First-principles data

crystal	space group	case	experiment	method	remark	result
MoP	P3m1	substitutional Ta impurity at the Mo site, 1 out of 18	-	DFT-HSE06	-	density of states within about 0.4 eV of the Fermi energy 0.331 states/eV per atom
AlGaNbTi	Pmmm	-	-	r2SCAN+SOC	-	density of states within about 0.4 eV of the Fermi energy 0.518 states/eV per atom
CaGa2Rh3	P6/mmm	neutral missing Ga atom, 36-atom supercell	-	DFT (LDA)	-	density of states within about 0.4 eV of the Fermi energy 0.669 states/eV per atom
GaNScY2	P4/mmm	-	-	DFT-r2SCAN	-	density of states within about 0.4 eV of the Fermi energy 0.442 states/eV per atom
FeNb2V3	P63/mmc	-	-	DFT-PBEsol	-	density of states within about 0.4 eV of the Fermi energy 1.029 states/eV per atom; isotropic shear modulus μ (Hill approximation) 72.47 GPa; aggregate Young's modulus Y (VRH) 195.6 GPa; C11 314.1 GPa; C12 140.9 GPa; C13 186.1 GPa
Te2Y6Zn	P-62m	substitutional Se impurity at the Te site, 1 out of 6	-	HSE12	-	density of states within about 0.4 eV of the Fermi energy 0.809 states/eV per atom
CN7Zr8	P4/mmm	neutral missing N atom (site 4 of 4), 32-atom supercell	-	r2SCAN+SOC	-	density of states within about 0.4 eV of the Fermi energy 0.314 states/eV per atom
La2MgPd2	P4/mbm	neutral missing Mg atom, 30-atom supercell	-	DFT-r2SCAN	-	density of states within about 0.4 eV of the Fermi energy 0.684 states/eV per atom
Au6CaLa2	P6/mmm	-	-	vdW-DF2	-	density of states within about 0.4 eV of the Fermi energy 0.636 states/eV per atom
Ag2K	P63/mmc	-	-	WC	-	density of states within about 0.4 eV of the Fermi energy 0.300 states/eV per atom
Au3In3Pd2	P31m	substitutional Cd impurity at the Au site, 1 out of 9	-	vdW-DF2	doubtful	density of states within about 0.4 eV of the Fermi energy 0.359 states/eV per atom
D019 SnTi3	P63/mmc	substitutional Mn impurity at the Sn site, dopant: Mn, 25%	-	DFT (LDA)	-	density of states within about 0.4 eV of the Fermi energy 1.316 states/eV per atom; near-EF spin polarization 3.50 %; M_tot per cell 4.233 μB; maximum spin magnetic moment on a single atom 3.788 μB
Pt11Al5	P2/m	Ir substituting for Pt (site 1 of 7), 1 in 22	-	MS0	-	density of states within about 0.4 eV of the Fermi energy 0.341 states/eV per atom
Cr2Ti	Fd-3m	-	-	HLE17	-	density of states within about 0.4 eV of the Fermi energy 0.959 states/eV per atom
Pd9Y2Zr	P4/mmm	-	-	v2-sregTM	-	density of states within about 0.4 eV of the Fermi energy 0.390 states/eV per atom
La3Sb	Pm-3m	substitutional Ga impurity at the Sb site, 1 out of 8	-	DFT-PBEsol	-	density of states within about 0.4 eV of the Fermi energy 1.149 states/eV per atom
BCo2	I4/mcm	-	ordered moment = 0.76 μB (tetragonal I4/mcm, for Co, magnetization)	PBEsol+SOC	-	density of states within about 0.4 eV of the Fermi energy 1.057 states/eV per atom; maximum spin magnetic moment on a single atom 0.982 μB; maximum absolute m_orb over all atomic sites 0.036 μB
MgCoZn11	P-1	-	-	HISS	-	density of states within about 0.4 eV of the Fermi energy 0.247 states/eV per atom
(11-20)-oriented AsSc2Te surface	P63/mmc	thickness t = 9.8 Å	-	DFT-r2SCAN	-	density of states within about 0.4 eV of the Fermi energy 0.502 states/eV per atom
Hf3N8Sc5	R-3m	substitutional O impurity at the N site (next to 3 Hf and 3 Sc), 1 out of 16	-	r2SCAN-L	-	density of states within about 0.4 eV of the Fermi energy 0.229 states/eV per atom
Ga2Pt2Zn	P-3m1	-	-	DFT-PBEsol	-	density of states within about 0.4 eV of the Fermi energy 0.301 states/eV per atom; isotropic shear modulus μ (Hill approximation) 49.23 GPa; aggregate Young's modulus Y (VRH) 133.7 GPa; C11 215.2 GPa; C12 117.0 GPa; C13 123.5 GPa
Ni2TeSe3	-	neutral Ni vacancy (next to 4 Se and 2 Te) in a sheet, 36-atom cell	-	HSE03	-	density of states within about 0.4 eV of the Fermi energy 0.313 states/eV per atom
ordered In0.5Al0.5As	Amm2	substitutional Pb impurity at the In site (8-fold site), 1 out of 12	-	HSE03	-	density of states within about 0.4 eV of the Fermi energy 0.274 states/eV per atom
LiPd2	Fd-3m	neutral Pd-on-Li antisite defect, 24-atom supercell	-	DFT-PBEsol	-	density of states within about 0.4 eV of the Fermi energy 0.615 states/eV per atom